Computed values

compound	symmetry	case	expt.	method	remark	ionization potential [eV]
Si3N4 (silicon nitride)	-	(0001) surface slab, about 7 Å thick, with As for the outermost N	-	PBE	-	5.33
ordered GaP0.5As0.25Sb0.25(11-20) surface	R3m, #160	10.2 Å film	-	PBE	-	4.84
LuVAs2Cl2	Pm, #6	isolated sheet, 2 layers	-	PBE+D3(BJ)	doubtful	5.43
LiCl (lithium chloride)	-	(10-10) surface slab, about 14 Å thick, with Br for the outermost Cl	-	PBEsol	-	6.83
galena (PbS)	Fm-3m	(110) surface, 10.4 Å film	PbS (Fm-3m): ionisation energy 5 eV (photoemission threshold)	r2SCAN	-	4.29
ordered Mg0.5Zn0.5O(110) surface	P4/mmm, #123	8.6 Å film	-	r2SCAN	-	4.77
H2P2ZrO6	P-3m1, #164	isolated sheet, 2 layers	-	rVV10	-	6.64
Hf4PtS8Se2	-	isolated sheet	-	HSE06	-	6.49
Hf3SSe5	Cm	sheet, 1 layer	-	PBE+D3(BJ)	-	5.55
K2NiF4-type Sr2MnO4(001) surface	-	18.8 Å film	-	r2SCAN	not the ground state	3.83
SnPtS2Se2	P2/m	sheet, 2 layers	-	r²SCAN+rVV10	-	5.90
alpha-gallia(0001) surface	-	11.2 Å film	-	PBEsol	-	6.89
LaCl3 (lanthanum(III) chloride)	-	(0001) surface slab, about 9 Å thick, with F for the outermost Cl	-	PBE	-	6.87
beta-gallium(II) selenide	-	isolated sheet, 2 layers	GaSe (P-6m2): ionisation energy 5.4 eV (ultraviolet photoemission in ultrahigh vacuum)	r²SCAN+D3(BJ)	-	5.73
LuTlAsCl	R3m, #160	isolated sheet, 2 layers	-	HSE06@PBE	doubtful	5.39
KH2N(100) surface	P42/ncm, #138	7.4 Å film	-	r2SCAN	-	3.42
ordered In0.8Al0.2As0.4Sb0.6(010) surface	Cm, #8	8.9 Å film	-	PBE+D3(BJ)	-	4.63
BiSbTe3	R3m, #160	isolated sheet, 2 layers	-	HSE06	doubtful	5.10
ordered W0.5Mo0.5SO	-	isolated sheet	-	revPBE	-	5.38
MoS2	-	sheet	-	PBE	-	5.97
CdCl2 (cadmium(II) chloride)	R-3m, #166	isolated sheet, 4 layers	-	r2SCAN	-	8.33
marcasite-type FeP2	Pnnm	(010) surface, 11.3 Å film	-	PW91	doubtful	5.30
SnPbSSe	-	isolated sheet	-	HSE06	doubtful	4.33
half-Heusler titanium nickel tin(110) surface	-	8.3 Å film	-	PBEsol	-	4.32